Calculations on Mg<sub>2</sub>GeSiO<sub>6</sub> (R3) with DFT (PBEsol) yield a mean electron effective mass of 0.40 electron masses.

With MS2, we obtain for alpha-tin (Fd-3m) a volume of 35 Å³ per atom. Experiment gives it a volume of 34.19 Å³/atom (diffraction).

With PET-MAD-S 1.6 (machine-learned potential), we obtain for SnPtS2Te2 (Cm) a shear modulus (Hill average) of 19.99 GPa and a Young's modulus (Hill average) of 51.01 GPa.

With DFT (PBEsol), we obtain for HfZr<sub>2</sub>GeO<sub>8</sub> (P-4m2) a volume of 11 Å³ per atom.

Calculations on W<sub>2</sub>MoReS<sub>8</sub> (tungsten molybdenum rhenium sulfide) (P-6m2) (at 1.5 GPa) with GFN1-xTB (tight binding) (remark: doubtful: it relaxed to a cell whose proportions differ from the given one's by over 8%) yield a volume of 17 Å³ per atom.

With DFT (PBEsol), we obtain for In<sub>2</sub>TaVO<sub>8</sub> (indium tantalum vanadium oxide) (Amm2) (-2.4% uniaxial strain along [010]) a volume of 14 Å³ per atom.

Calculations on Ta<sub>2</sub>W<sub>2</sub>Se<sub>7</sub>Te (P1) (+1.6% uniaxial strain along [001]) with r2SCAN+D3(BJ) yield a longest distance from Se to its first shell of neighbours of 2.607 Å and a mean transverse strain of -0.202 %.

Calculations on Mn6O (P-31m) (+1% uniaxial strain along [0001]) with r2SCAN meta-GGA yield a theoretical band gap of 0.0 eV.

With DFT (PBEsol), we obtain for sodium hydroxide (NaOH) (R3m) a density of 2.197 g/cm³, a mean distance to the nearest neighbour of 1.399 Å, a lattice constant a of 3.760 Å, a lattice constant c of 7.407 Å and a shortest distance from Na to another atom of 2.231 Å. As measured, NaOH (Cmcm) has a density of 2.03 g/cm³.

Calculations on ordered In<sub>0.5</sub>Ga<sub>0.5</sub>AlSe<sub>3</sub> (P-3m1) with PBE+D2 yield a density of states within about 0.2 eV of the Fermi level of 0.364 states/eV per atom.

With r2SCAN+rVV10, we obtain for MgSnO<sub>2</sub> (magnesium tin oxide) (P4mm) a density of 4.201 g/cm³, a mean distance to the nearest neighbour of 2.036 Å, a lattice constant a of 3.815 Å, a lattice constant c of 4.753 Å and a mean distance from the Mg site to its 4 nearest neighbours of 1.985 Å.

Calculations on W2Ti2Si3Ge (Pmm2) (-2% biaxial strain in the (010) plane) with PET-OMat-S (machine-learned potential) yield an energy relative to the unstrained cell of 9.526 meV/atom and a mean in-plane stress, positive in tension of -5.913 GPa.